LDA predicts that rock-salt TiN (space group Fm-3m) (remark: without LO-TO splitting) has a highest zone-center phonon frequency of 552 cm-1.
SevenNet-l3i5 (machine-learned potential) gives a sheet of InTe (remark: without LO-TO splitting) a highest zone-center phonon frequency of 186 cm-1.
PET-OMat-S (machine-learned potential) predicts that Y3Sc2InN6 (space group Cm) (remark: without LO-TO splitting) has a highest zone-center phonon frequency of 587 cm-1.
PBE gives YHf2Nb (space group Pmm2) (remark: without LO-TO splitting) a highest zone-center phonon frequency of 160 cm-1.
SevenNet-l3i5 (machine-learned potential) gives Cu2Mn2AsPb (space group P4mm) (remark: without LO-TO splitting) a highest zone-center phonon frequency of 201 cm-1.
r²SCAN gives cubic perovskite yttrium monoaluminate (space group Pm-3m) (remark: without LO-TO splitting) a highest zone-center phonon frequency of 790 cm-1.
PBE predicts that ordered In0.75Ga0.25Te (space group I-42m) (remark: without LO-TO splitting) has a highest zone-center phonon frequency of 194 cm-1.
r2SCAN+rVV10 predicts that HfSSe (space group C2/m) (under 3 GPa) (remark: without LO-TO splitting) has a highest zone-center phonon frequency of 324 cm-1.
PBE gives Cd2TeSe (space group P-4m2) (-1.5% biaxial strain in the (001) plane) (remark: without LO-TO splitting) a highest zone-center phonon frequency of 157 cm-1.
PBE predicts that ScGaAl2N4 (space group Cm) (biaxially strained by +2.4% in the (010) plane) (remark: without LO-TO splitting) has a highest zone-center phonon frequency of 672 cm-1.
PBEsol predicts that AlGaO3 (space group R3c) (biaxially strained by -1% in the (11-20) plane) (remark: without LO-TO splitting) has a highest zone-center phonon frequency of 720 cm-1.
RPBE gives wurtzite gallium mononitride (remark: without LO-TO splitting) a highest zone-center phonon frequency of 638 cm-1. In experiments on it, the highest zone-centre phonon is 692 cm⁻¹ (300 K, inelastic x-ray scattering).